Computed values

r2SCAN+D3(BJ) gives O1-NiO₂ (-1.6% uniaxial strain along [1-100]) a volume of 10 Å³ per atom. DFT-PBEsol predicts that Au1 O2 Y1 (R3̄m, #166) has a volume of 16 Å³ per atom. DFT-r2SCAN predicts that Cd6 Hg1 Te7 (R3m, #160) has a volume of 35 Å³ per atom. DFT-r2SCAN predicts that ordered Mg₀.₅Cd₀.₅S₀.₅Se₀.₅ (R3m, #160) has a volume of 26 Å³ per atom. In experiments on unstrained Pd1 Sn3 (Cmce), the volume is 22.45 Å³/atom (diffraction). DFT-r2SCAN predicts that Pd1 Sn3 (Cmce, #64) (+1% biaxial strain in the (100) plane) has a volume of 23 Å³ per atom. r2SCAN+D3(BJ) gives BaSrTiRuO6 (F-43m) (+4.5% uniaxial strain along [111]) a volume of 13 Å³ per atom. DFT-r2SCAN predicts that Al6 Si5 (R3̄c, #167) has a volume of 19 Å³ per atom. Measurements on Bi2 Pt1 (Pa-3) find a volume of 25.08 Å³/atom (diffraction). DFT-r2SCAN gives Bi2 Pt1 (C2/m, #12) a volume of 26 Å³ per atom.